Computed values

GGA-PBE predicts that Cu6Cs4Te5 [P31m] (+0.8% (11-20) biaxial strain) has a V/N of 41.4 Å^3/atom.
PET-OMat-S (machine-learned potential) predicts that Ga2InPAs2 [P3m1] (+3% [11-20] uniaxial strain) has a V/N of 25.1 Å^3/atom.
PET-OMat-S (machine-learned potential) predicts that W2TeO9 [Cmmm] has a V/N of 15.4 Å^3/atom.
GGA-PBE gives Co3Ir [Cmc21] (+0.8% (001) biaxial strain) a V/N of 12.1 Å^3/atom.
GGA-PBEsol predicts that Na3Bi [Fm-3m] has a V/N of 27.6 Å^3/atom.
PBE+D3(BJ) gives MgZnTe2 [P3m1] (+2% biaxial strain in the (0001) plane) a V/N of 31.2 Å^3/atom.
SevenNet-0 (machine-learned potential) gives Cd3Sc2SiO8 [Cm] a V/N of 13.1 Å^3/atom.
GGA-PBEsol predicts that AuNi7 [Fm-3m] has a V/N of 11.3 Å^3/atom.
MACE-MPA-0+D3(BJ) (machine-learned potential) predicts that orthorhombic ZnSb [Pbca] has a V/N of 24.3 Å^3/atom. Experiment gives ZnSb (Pbca) a volume of 24.41 Å³/atom (diffraction).
PET-MAD-S 1.6+D3(BJ) (machine-learned potential) gives wurtzite AlN [P63mc] a V/N of 10.3 Å^3/atom. In experiments on it, the volume is 10.43 Å³/atom (diffraction).
rev-vdW-DF2 gives Sn3Pb3C4Ge2 [P3m1] (at 1.5 GPa) a V/N of 21.3 Å^3/atom.
r2SCAN meta-GGA predicts that antifluorite magnesium germanide [Fm-3m] (under 2 GPa) has a V/N of 20.7 Å^3/atom.
r2SCAN meta-GGA predicts that Mo2W5N7 [P-6m2] (under 4 GPa) has a V/N of 10.1 Å^3/atom.
rigid-ion Morse (force field) gives CuScO2 (copper scandium oxide) [P-6m2] (under 7.5 GPa) a V/N of 10.7 Å^3/atom. In the lab, CuScO2 (P63/mmc) at ambient pressure shows a volume of 12.77 Å³/atom (50 K, diffraction).
GGA-PBEsol gives ordered Ga0.5Al0.5As0.5Sb0.5 [Pmm2] a V/N of 25.8 Å^3/atom.
SevenNet-l3i5 (machine-learned potential) predicts that Hf2CN [R-3m] has a V/N of 12.1 Å^3/atom.
rev-vdW-DF2 predicts that ordered GeSe0.75Te0.25 [Pm] (-1% (001) biaxial strain) has a V/N of 24.3 Å^3/atom.
MACE-MPA-0 (machine-learned potential) gives FeAgF4 [Cmmm] (-1.5% [100] uniaxial strain) a V/N of 15.3 Å^3/atom.
MACE-MPA-0 (machine-learned potential) predicts that CuAuCs6O2 [P-6m2] has a V/N of 39.4 Å^3/atom.
GGA-PBEsol gives MoZr2HfN4 [C2/m] a V/N of 11.2 Å^3/atom.
PET-OMat-S (machine-learned potential) gives SnHfO4 [Cmmm] (+0.8% (100) biaxial strain) a V/N of 12.8 Å^3/atom.
MACE-MPA-0 (machine-learned potential) predicts that TaSi2C3 [P3m1] (-0.5% (11-20) biaxial strain) has a V/N of 11.8 Å^3/atom.
GGA-PBEsol gives NbZrN2 [P3m1] a V/N of 11.1 Å^3/atom.
PBE+D3(BJ) gives WNbS2Se2 [P-6m2] (+3% (0001) biaxial strain) a V/N of 20.1 Å^3/atom.
GGA-PBEsol predicts that SrPtSb [P-6m2] (-0.75% biaxial strain in the (0001) plane) has a V/N of 25.9 Å^3/atom.
PET-OMat-S (machine-learned potential) gives ordered PtNiGe0.5Si1.5 [Pm] (-0.75% [100] uniaxial strain) a V/N of 14.1 Å^3/atom.
MACE-MPA-0 (machine-learned potential) predicts that fluorite-type cobalt disilicide [Fm-3m] (+1% (001) biaxial strain) has a V/N of 13.0 Å^3/atom. In experiments on unstrained CoSi2 (Fm-3m), the volume is 12.87 Å³/atom (diffraction).
GGA-PBEsol gives GaZn5 [P-6m2] (-1.5% [1-100] uniaxial strain) a V/N of 14.8 Å^3/atom.
GGA-PBEsol predicts that Mg3Pb2As2O2 [I4/mmm] has a V/N of 18.3 Å^3/atom.
GFN1-xTB (tight binding) gives AlB3N4 [Pmm2] (at 1 GPa) a V/N of 10.7 Å^3/atom.
MACE-MPA-0 (machine-learned potential) predicts that Li4CaCdSn2 [R-3m] has a V/N of 20.6 Å^3/atom.
optB88-vdW predicts that β-quartz GeO2 [P6222] (at 4 GPa) has a V/N of 15.9 Å^3/atom. Experiment gives GeO2 (P42/mnm) at ambient pressure a volume of 9.22 Å³/atom (diffraction).